Computed values

compound	symmetry	system	functional	remark	result	lab value
HfZrNbN3	I4mm	+3% (001) biaxial strain, out-of-plane dimension fixed	DFT (PBEsol)	-	near-Fermi-level density of states (DOS, window half-width ≈ 0.2 eV) 0.397 states/eV per atom; E_strain 42.77 meV/atom; mean in-plane stress σ∥ (positive = tensile) 19.19 GPa	-
In4PSb3	Amm2	-	PET-OMat-S (machine-learned potential)	without LO-TO splitting	highest Γ-point phonon frequency 261 cm⁻¹	-
ilmenite-type MnSnO3	R-3	+3% biaxial strain in the (0001) plane	DFT (PBE)	-	average volume per atom 13 Å³/atom	unstrained MnSnO3 (R-3): volume = 12.02 Å³/atom (diffraction)
wurtzite aluminium phosphide	P63mc	-	WC	-	average volume per atom 20 Å³/atom	-
Y2Fe15Ga2	R-3m	-	DFT (PBE)	-	a 8.385 angstrom; c 12.49 angstrom	-
cadmium(II) sulfide	P63mc	-	PET-MAD-S 1.6 (machine-learned potential)	-	average volume per atom 25 Å³/atom	CdS (F-43m): volume = 24.81 Å³/atom (diffraction)
ZrSnGe4Si2O16	Cm	uniaxial [001] strain of -0.8%	SevenNet-0 (machine-learned potential)	-	average volume per atom 10 Å³/atom	-
TiGe3O8	C2/m	-	PET-OMAD-S+D3(BJ) (machine-learned potential)	-	average volume per atom 10 Å³/atom	-
SiGe	P-6m2	-	GW (G0W0@PBE)	-	calculated Eg 0.9 eV	Si0.5Ge0.5 (alloy, amorphous): optical gap = 1.45 eV (film, hydrogenated a-Si,Ge:H, about 50 at.% Ge, glow discharge, Tauc plot)
Sr2HfSnO6	C2/m	under 8 GPa	mBJ	-	calculated Eg (direct) 6.022 eV	-
CoAgNi	P3m1	uniaxial [0001] strain of -2.25%	r2SCAN meta-GGA	doubtful	net spin moment 0.0 μ_B/atom	-
Pb2SnSe2Te	I4mm	-	DFT (PBEsol)	doubtful: the gap is so narrow that the bands may be inverted	CBM effective mass 0.16 m_e	-
LaIrSi3	I4mm	-2.25% (110) biaxial strain, out-of-plane dimension fixed	DFT (PBEsol)	-	near-Fermi-level density of states (DOS, window half-width ≈ 0.2 eV) 0.321 states/eV per atom; E_strain 19.04 meV/atom; mean in-plane stress σ∥ (positive = tensile) -7.987 GPa	-
cubic strontium zirconium oxide	-	-	PW91	-	calculated Eg (direct) 3.668 eV	-
hafnium titanate	Pmn21	under 20 GPa	SCAN	-	directional harmonic mean hole mass ⟨1/mh*⟩⁻¹ 3.783 m_e	-
half-Heusler MnPtSn	F-43m	at 12 GPa	r2SCAN meta-GGA	-	net spin moment 1.2 μ_B/atom	MnPtSn (F-43m) at ambient pressure: saturation moment per atom = 1.17 μB (ground state)
Nb3CP2	P-3m1	-	MACE-MPA-0 (machine-learned potential)	-	formation energy per atom -0.6 eV/atom	-
ScInGa2O6	R3	+1.5% biaxial strain in the (0001) plane	PET-MAD-S 1.6 (machine-learned potential)	-	average volume per atom 11 Å³/atom	-
3C-carborundum	-	-	PET-MAD-S 1.6 (machine-learned potential)	without LO-TO splitting	highest Γ-point phonon frequency 756 cm⁻¹	highest zone-centre phonon = 797.5 cm⁻¹ (3C (zinc blende), 292 K, FTIR reflectance)
Pb2TiRuO6	I4/m	-	r2SCAN meta-GGA	-	formation energy per atom -1.8 eV/atom	-
In2Ga2SSe3	P3m1	-1% biaxial strain in the (0001) plane	vdW-DF	-	CBM effective mass 0.13 m_e	-
Cd2Zn6S7Se	P3m1	-	DFT (PBEsol)	-	directional harmonic mean hole mass ⟨1/mh*⟩⁻¹ 0.505 m_e	-
In3GaP4	Amm2	+3.38% shear deformation between [100] and [010]	DFT (PBE)	-	frequency of the lowest Γ-point optical mode (negative values denote imaginary frequencies) 54.24 cm⁻¹	-
Sc2InGaO6	P-3m1	-	r2SCAN meta-GGA	-	CBM effective mass 0.31 m_e	-